Within LDA+U, Pb₂NiMoO₆ (space group Fm3̄m, #225) is found to have a magnetic moment per atom of 0.20 Bohr magnetons per atom.
BaMg₂S₃ (space group Cmcm, #63) was studied in DFT-PBEsol, where its effective mass of electrons equals 0.37 m_e.
B1 CsF was studied in PBE+D3, where its mean atomic volume equals 28.7 A^3/atom. As measured, it has a volume of 27.11 Å³/atom (diffraction).
Si₅C₃Ge₂ (space group Imm2, #44) was studied in GFN1-xTB (tight binding) (remark: doubtful: it relaxed to a cell whose proportions differ from the given one's by over 8%), where its density of states N(E) averaged over approximately E_F ± 0.2 eV equals 0.250 states/eV per atom.
Within SCAN, KCoF3 (space group P4/mmm) (at 6 GPa) is found to have a magnetic moment per atom of 0.00 Bohr magnetons per atom.
GaAlPSb (space group P3m1) was studied in DFT-HSE06, where its calculated energy gap equals 0.00 eV.
Within DFT-PBEsol, Li₁₂Mn₄SO₁₁ (space group Amm2, #38) (biaxially strained by +1% in the (010) plane) (remark: not the ground state) is found to have a highest spin magnetic moment among all atomic sites of 2.902 μ_B, a strain energy E_s of 0.978 meV/atom and an avg. in-plane stress (+ = tension) of 1.502 GPa.
Within LAK, La2ZnTi3O10 (space group I-4m2) (+1% biaxial strain in the (001) plane) is found to have a calculated lowest direct bandgap of 2.900 eV.
HfO₂ (space group P4₂/nmc, #137) (+3% [001] uniaxial strain) was studied in HSE06@PBE, where its calculated lowest direct bandgap equals 6.595 eV. As measured, unstrained HfO2 (phase not stated) has a smallest direct gap of 5.9 eV.
Bi₂ScAlO₆ (space group P4/mmm, #123) was studied in MACE-MPA-0 (machine-learned potential), where its formation energy equals -2.16 eV per atom.
Within rVV10, ordered GeS₀.₅Se₀.₅ (space group Pmn2₁, #31) (remark: doubtful) is found to have an effective mass of electrons of 0.33 m_e.
ordered CdS₀.₈Se₀.₂ (space group R3m, #160) was studied in r2SCAN+D4, where its effective mass of electrons equals 0.14 m_e.
HfWSi (space group P3m1, #156) was studied in PET-OMat-S (machine-learned potential), where its K_0 equals 151 GPa.
Within PBE+U, a free-standing 2D crystal of ordered W₀.₅Mo₀.₅Te₂ is found to have an electron affinity of 3.84 eV.
ZnAl6SiN8 (space group Pm) was studied in WC, where its calculated lowest direct bandgap equals 2.820 eV.
Within PET-MAD-S 1.6 (machine-learned potential), TaNbCN (space group P3m1, #156) is found to have a softest optical mode frequency at q = 0 (negative if unstable) of 121.4 1/cm.
LiBiHf₂O₆ (space group I4̄2m, #121) was studied in MACE-MPA-0 (machine-learned potential), where its formation energy equals -2.77 eV per atom.
Within DFT-PBEsol, β-Mo₂N (biaxially strained by -2.4% in the (001) plane) is found to have a mean atomic volume of 11.5 A^3/atom. As measured, unstrained Mo2N (I41/amd) has a volume of 11.76 Å³/atom (diffraction).
Within rSCAN, TaNbS₅ (space group Pm, #6) (remark: doubtful: it includes the strain energy of another functional's geometry) is found to have a formation energy of -0.73 eV per atom.
Within DFT-PBE, ordered Cd₀.₇₅Zn₀.₂₅S₀.₅Se₀.₅ (space group Pm, #6) (-1.5% [010] uniaxial strain) is found to have a unit cell dimension a of 6.927 angstrom, a cell parameter along the b axis of 4.121 angstrom, a c-axis length of 7.328 angstrom, a ρ_calc of 4.960 g cm⁻³, an average nearest-neighbor distance of 2.511 angstrom and a smallest first-neighbour distance of selenium of 2.497 angstrom.
HfGeSi4N8 (space group R3m) (-2% biaxial strain in the (10-10) plane) was studied in optB88-vdW, where its direction-averaged hole mass m_h (harmonic mean) equals 0.746 m_e.
La₃Si₂ (space group P4/mbm, #127) ((110) plane strained biaxially by -1.5%, remaining dimensions unchanged) was studied in RPBE, where its calculated energy gap equals 0.00 eV.
Within DFT-PBEsol, ordered Ba₀.₅Ca₀.₅Mg₂P₂ (space group P2/m, #10) (biaxially strained by +3% in the (100) plane) is found to have a direction-averaged hole mass m_h (harmonic mean) of 0.320 m_e, a strain energy E_s of 15.05 meV/atom and an avg. in-plane stress (+ = tension) of 3.369 GPa.
PdTe₂ (space group P3̄m1, #164) (2 GPa) was studied in DFT-PBE, where its calculated energy gap equals 0.00 eV. In the lab, PdTe2 (C6, P-3m1) at ambient pressure shows a band gap of 0 eV (a metal, no gap).